Computed values

Calculations on SnPbSi4CGe5 [R3] (+1.6% equibiaxial strain in (0001)) with r²SCAN yield an average volume per atom of 22.0 Å^3/atom. With GGA-PBEsol, we obtain for PbCuAsS4 [C2] an average volume per atom of 22.5 Å^3/atom. With HSE, we obtain for Sr2MgH6 (strontium magnesium hydride) [P-3m1] an average volume per atom of 12.0 Å^3/atom. With MACE-MPA-0 (machine-learned potential), we obtain for MoNi9As2 (molybdenum nickel arsenide) [P4/mmm] an average volume per atom of 11.8 Å^3/atom. Calculations on CdBe4S3Te2 [Imm2] with PET-MAD-S 1.6 (machine-learned potential) yield an average volume per atom of 19.4 Å^3/atom. With MACE-MPA-0 (machine-learned potential), we obtain for Mg2CdZn4O7 [R3m] an average volume per atom of 12.9 Å^3/atom. With r2SCAN+rVV10, we obtain for Cu2MoI6 (copper molybdenum iodide) [R-3] an average volume per atom of 32.3 Å^3/atom. Experimentally, unstrained MnPt3 (Pm-3m) has a volume of 14.83 Å³/atom (diffraction). With r²SCAN, we obtain for intermetallic MnPt3 [P4/mmm] (+0.8% equibiaxial strain in (001)) an average volume per atom of 15.1 Å^3/atom. Experiment gives Sn (I41/amd) at ambient pressure a volume of 27.05 Å³/atom (diffraction). With GGA-PBEsol, we obtain for body-centered cubic elemental tin (external pressure of 4.5 GPa) an average volume per atom of 24.2 Å^3/atom. With GGA-PBEsol, we obtain for La4SnSe3 (lanthanum tin selenide) [I4/mmm] (uniaxial strain ε = -2.25% along [110]) an average volume per atom of 28.8 Å^3/atom. With GGA-PBEsol, we obtain for Pb5Mg2Se2Te5 [R3m] an average volume per atom of 29.7 Å^3/atom. With PET-MAD-S 1.6 (machine-learned potential), we obtain for TaMo3Ru10Co2 [I4/mmm] (at 2.5 GPa) an average volume per atom of 13.6 Å^3/atom. Calculations on Cu4As6N12O [I-43m] with MACE-MPA-0 (machine-learned potential) yield an average volume per atom of 12.7 Å^3/atom. Calculations on In3GaSbAs3 [R3m] (external pressure of 4 GPa) with r²SCAN yield an average volume per atom of 26.9 Å^3/atom. Calculations on Sr2TeI2 [R-3m] with r2SCAN+D3(BJ) yield an average volume per atom of 42.1 Å^3/atom. In the lab, Au3Cu (Pm-3m) shows a volume of 15.58 Å³/atom (diffraction). With GGA-PBEsol, we obtain for Au3Cu [I4/mmm] an average volume per atom of 15.7 Å^3/atom. Calculations on 4H-stannic sulfide (external pressure of 2 GPa) with r2SCAN+rVV10 yield an average volume per atom of 21.8 Å^3/atom. Calculations on Co2Te [Cmcm] with r2SCAN+rVV10 (remark: doubtful) yield an average volume per atom of 17.9 Å^3/atom. Calculations on In3Al2As5 [R3m] with GGA-PBEsol yield an average volume per atom of 26.0 Å^3/atom. With r²SCAN, we obtain for gallium(III) antimonide an average volume per atom of 28.9 Å^3/atom. Calculations on intermetallic PtCoAl [Pnma] with r²SCAN (remark: doubtful) yield an average volume per atom of 13.5 Å^3/atom. With r2SCAN+D3(BJ), we obtain for AsS2 [P-3m1] an average volume per atom of 20.0 Å^3/atom. With MACE-MPA-0 (machine-learned potential), we obtain for intermetallic VFe3PtNi [Pmm2] (external pressure of 2.5 GPa) an average volume per atom of 12.4 Å^3/atom. As measured, Co2Si (Pnma) has a volume of 10.89 Å³/atom (diffraction). With GGA-PBEsol, we obtain for dicobalt silicide [P63/mmc] an average volume per atom of 10.3 Å^3/atom. Calculations on Zr3Nb3Ir2 [Pmm2] with HISS yield an average volume per atom of 18.1 Å^3/atom. With GGA-PBEsol, we obtain for Au2CdSiS3Te [Cm] an average volume per atom of 22.8 Å^3/atom. With r2SCAN+rVV10, we obtain for SbGaSeTe2 [R3m] an average volume per atom of 28.3 Å^3/atom. With HSE, we obtain for zinc tin antimonide [I-42d] (uniaxial strain ε = +1.5% along [100]) an average volume per atom of 31.9 Å^3/atom. Calculations on KHgH3 [Pm-3m] with r²SCAN yield an average volume per atom of 13.5 Å^3/atom. With r²SCAN, we obtain for CdZn3Se4 [I-42m] an average volume per atom of 24.0 Å^3/atom. Calculations on Cs2ZnGeSe4 [P4/nbm] with r²SCAN yield an average volume per atom of 31.6 Å^3/atom. Calculations on Pt4GeS4Se [R3m] with N12 yield an average volume per atom of 16.1 Å^3/atom.